Simulation summary

GeSiO4 (C2), (001) surface, 19.0 Å film
functional: PBE+D3(BJ)
calculated lowest direct band-gap energy E_dir: 2.818 eV

low cristobalite (SiO2), (1 0 0) facet, thickness t = 5.0 Å
functional: DFT-r2SCAN
electron affinity χ: 2.3 eV
expt.: SiO2 (amorphous): electron affinity = 0.9 eV (300 K, approximate)

millerite (NiS) (R3m), (11-20) surface, 9.4 Å film
functional: DFT-PBE
remark: doubtful
DOS within ~0.2 eV of EF: 0.539 states/eV per atom

ordered Zr0.2Ti0.8N(0 0 1) surface (I4/m), thickness t = 4.3 Å
functional: DFT-PBEsol
calculated band gap: 0.0 eV

RuPd2NiGe2 (P-4m2), neutral V(Ni), supercell of 24 atoms
functional: DFT-PBEsol
average outward breathing displacement of the defect's nearest neighbours: -0.138 Å
maximum host-atom displacement Δr_max: 0.345 Å

ZrGeTe4 (Cmc21)
functional: DFT-HSE06
remark: doubtful: the step to a band edge, which was taken from another method's bands, may not hold here
calculated lowest direct band-gap energy E_dir: 0.689 eV

Ca3P2O8 (R-3m)
functional: MACE-MPA-0+D3(BJ) (machine-learned potential)
atomic volume: 12 Å^3/atom
expt.: volume = 11.42 Å³/atom (diffraction)

CuPt-ordered In0.5Ga0.5P(11-20) surface (R3m), thickness t = 8.1 Å
functional: HSE06@PBE
electron affinity χ: 3.7 eV

ordered ScIn0.5Al0.5O3 (R3), Er(Sc) (site 2 of 2), 1 out of 8
functional: HSEsol
calculated HOMO-LUMO energy gap ΔEHL: 5.335 eV
cell spin magnetic moment: 3 μB
largest single-site spin moment (m_max): 2.958 μB

KAg3Se2 (C2/m)
functional: SevenNet-0 (machine-learned potential)
atomic volume: 25 Å^3/atom
expt.: volume = 23.98 Å³/atom (diffraction)

In6AsP2Sb3(10-10) surface (P31m), thickness t = 13.4 Å
functional: DFT-PBE
ionisation energy: 4.7 eV

rutile HfO2(1 0 0) surface, thickness t = 12.1 Å
functional: HSE06@PBE
calculated band gap: 5.8 eV
expt.: bulk HfO2 (phase not stated): band gap = 5.6 eV